Calculations on rhombohedral bismuth ruthenium aluminum oxide BiRuAl2O6 (space group R3) (at 5 GPa) with CHGNet 0.3.0 (machine-learned potential) yield an atomic volume of 10.4 A^3/atom.
With GFN1-xTB (tight binding), we obtain for cubic nickel silicide NiSi2 (space group Fm-3m) (-2% uniaxial strain along [001]) an atomic volume of 15.0 A^3/atom. When unstrained NiSi2 (Fm-3m) is measured, the volume is 13.17 Å³/atom (diffraction).
Calculations on tetragonal cesium yttrium hafnium oxide CsYHf2O6 (space group P4/mmm) with PET-OMat-S (machine-learned potential) yield an atomic volume of 14.1 A^3/atom.
Calculations on SrAl2Si2 (space group P-3m1) (-1.5% biaxial strain in the (0001) plane) with PBE yield an atomic volume of 22.3 A^3/atom.
With CHGNet 0.3.0 (machine-learned potential), we obtain for trigonal CdZnSSe (space group P3m1) an atomic volume of 24.9 A^3/atom.
Calculations on Al3GaAs4 (space group P-43m) (-2.25% biaxial strain in the (111) plane) with GFN1-xTB (tight binding) yield an atomic volume of 21.6 A^3/atom.
Calculations on rhombohedral HfSi3O8 (space group R3m) with PBE yield an atomic volume of 20.0 A^3/atom.
With PBE, we obtain for orthorhombic CdHgSeTe (space group Pmm2) (-3% biaxial strain in the (001) plane) an atomic volume of 32.5 A^3/atom.
Calculations on monoclinic Ge2BiSb3Te8 (space group Pm) with PET-OMAD-S (machine-learned potential) yield an atomic volume of 29.2 A^3/atom.
With GFN1-xTB (tight binding), we obtain for tetragonal PtS (-3% biaxial strain in the (100) plane) an atomic volume of 18.4 A^3/atom. In experiments on unstrained PtS (P42/mmc), the volume is 18.36 Å³/atom (diffraction).
With PET-OMat-S (machine-learned potential), we obtain for Ga5N4As (space group R3m) an atomic volume of 13.6 A^3/atom.
Calculations on cubic calcium chloride CaCl2 (space group Fm-3m) with PET-MAD-S 1.6 (machine-learned potential) yield an atomic volume of 25.1 A^3/atom. In the lab, CaCl2 (Pnnm) shows a volume of 28.09 Å³/atom (diffraction).
Calculations on hexagonal potassium tin bismuth fluoride KSn2BiF2 (space group P-6m2) (at 2 GPa) with rev-vdW-DF2 yield an atomic volume of 22.1 A^3/atom.
With r2SCAN, we obtain for cubic SrTiO3 (space group Pm-3m) (-1.5% biaxial strain in the (111) plane) an atomic volume of 11.7 A^3/atom. Experimentally, unstrained SrTiO3 (Pm-3m) has a volume of 11.91 Å³/atom (diffraction).
With PBE, we obtain for altaite (PbTe) (-0.5% biaxial strain in the (110) plane) an atomic volume of 35.1 A^3/atom. Experiment gives unstrained PbTe (Fm-3m) a volume of 33.36 Å³/atom (120 K, diffraction).
With LDA, we obtain for rhombohedral La-Y compound LaY (space group R3m) (-0.5% biaxial strain in the (0001) plane) an atomic volume of 32.0 A^3/atom.
With SevenNet-0 (machine-learned potential), we obtain for rhombohedral lithium hafnium oxide Li8HfO6 (space group R-3) an atomic volume of 9.1 A^3/atom.
Calculations on orthorhombic titanium tungsten vanadium nitride TiWVN3 (space group Imm2) with LAK yield an atomic volume of 9.8 A^3/atom.
With LDA, we obtain for cubic magnesium manganese selenide MgMn2Se4 (space group Fd-3m) an atomic volume of 19.5 A^3/atom.
With r2SCAN, we obtain for kyanite (Al2SiO5) (space group P-1) (+3% uniaxial strain along [001]) an atomic volume of 9.3 A^3/atom. Experimentally, unstrained Al2SiO5 (P-1) has a volume of 9.19 Å³/atom (diffraction).
With MACE-MPA-0 (machine-learned potential), we obtain for rhombohedral Ni-Cu-Al compound NiCu5Al2 (space group R-3m) (-2% biaxial strain in the (11-20) plane) an atomic volume of 12.0 A^3/atom.
With PBEsol, we obtain for InAlAsSb (space group Ima2) (Ima2 order) an atomic volume of 28.5 A^3/atom.
With r2SCAN, we obtain for Ag2PbO2 (space group C2/c) an atomic volume of 17.7 A^3/atom. In the lab, it shows a volume of 17.30 Å³/atom (diffraction).
With r2SCAN+D3(BJ), we obtain for AlB6N7 (space group Fmm2) an atomic volume of 9.4 A^3/atom.